Computed values

ordered Mg0.5Zn0.5Ga0.5Al1.5O4 [R3m], under biaxial strain of +0.8% in the (0001) plane; HSE06@PBE; theoretical E_g^dir: 5.737 eV
ordered In0.25Ga0.75Sb [I-42m], I-42m-type ordering; PBEsol; heat of formation: -0.1 eV atom⁻¹
MnNiP [P-62m]; r²SCAN; density of states within about 0.2 eV of the Fermi energy: 0.608 states/eV per atom; spin polarization near the Fermi level: -11.32 %; maximum spin magnetic moment on a single atom: 2.981 Bohr magnetons
SnPb2Ge3 [I-4m2], +1.5% biaxial strain in the (001) plane; PBE; strain along the (001) plane normal: -1.569 %
SnSi6C7 [R3m], under biaxial strain of +2% in the (0001) plane; GFN1-xTB (tight binding); conduction-band effective mass: 0.69 m0
ordered Ca0.5Sr0.5TiO3 [Amm2]; PBEsol; theoretical E_g^dir: 2.466 eV
rhombohedral BaTiO3 [R3m], under biaxial strain of +2% in the (0001) plane; revPBE; mean atomic volume: 14 A^3/atom; vs expt.: unstrained BaTiO3 (R3m): volume = 12.84 Å³/atom (diffraction)
Na2SiO3 [Cmc2_1]; revPBE; theoretical E_g^dir: 4.545 eV
SrAuMnAs2 [I-4m2], +5.4% shear, axes [001] and [100]; PBEsol; net magnetization: 0.8 μB/atom
Li2NbSe2 [P-4m2]; BLYP; mean atomic volume: 22 A^3/atom
ordered CoGe0.25Si0.75 [R3], +1.5% strain along [0001], no Poisson relaxation; r²SCAN; theoretical electronic band gap: 0.0 eV
NiCu2AuSn2 [I4mm]; PET-OMat-S (machine-learned potential); lowest zone-center optical phonon frequency (negative if imaginary): 63.02 cm-1
Lu2Si2O7 [C2/m]; r²SCAN+rVV10; heat of formation: -3.5 eV atom⁻¹
ordered Mg0.375Zn0.625S0.125Se0.875 [Pm]; PBE; mean atomic volume: 24 A^3/atom
TiO2 [P6_222], under biaxial strain of -3% in the (11-20) plane; Buckingham (force field); mean atomic volume: 21 A^3/atom; vs expt.: unstrained TiO2 (P42/mnm): volume = 10.39 Å³/atom (300 K, diffraction)
GeS [R3m], +1% uniaxial strain parallel to [0001]; PBE; mean atomic volume: 21 A^3/atom; vs expt.: unstrained GeS (Pnma): volume = 20.48 Å³/atom (diffraction)
Ga3PAs2 [P3m1], +2.25% shear strain between [1-100] and [0001]; GFN1-xTB (tight binding); energy difference ΔE with respect to the unstrained lattice: 1.033 meV atom⁻¹; shear stress: 0.640 GPa
LiV2O4 spinel, under biaxial strain of +1.5% in the (001) plane; r²SCAN; crystal density: 4.076 g/cm^3; mean nearest-neighbour (NN) spacing: 1.949 Å; minimum first-shell distance around Li: 1.944 Å; maximum first-shell bond length around lithium: 1.944 Å; strain along the (001) plane normal: -1.573 %
PtSn [Pm-3m]; r²SCAN; mean atomic volume: 19 A^3/atom; vs expt.: PtSn (P63/mmc): volume = 19.81 Å³/atom (diffraction)
RhCu [P-6m2], -2% biaxial strain in the (0001) plane; SCAN (remark: doubtful: the run may have ended in a false, metastable or unconverged electronic or spin state); net magnetization: 0.0 μB/atom
PbFe2SnO6 [P4/mmm]; PBE; density of states within about 0.2 eV of the Fermi energy: 0.396 states/eV per atom; spin polarization near the Fermi level: -0.06 %; maximum spin magnetic moment on a single atom: 2.832 Bohr magnetons
Ga2B3N4As [Imm2]; MACE-MPA-0 (machine-learned potential) (remark: doubtful: it relaxed to a cell whose proportions differ from the given one's by over 8%); elastic Debye temperature θ_D: 708.8 K
Ga2SbF [R-3m]; PBEsol; heat of formation: -0.6 eV atom⁻¹
SnSSe, sheet, +3% biaxial strain in its plane; PBE; conduction-band effective mass: 0.37 m0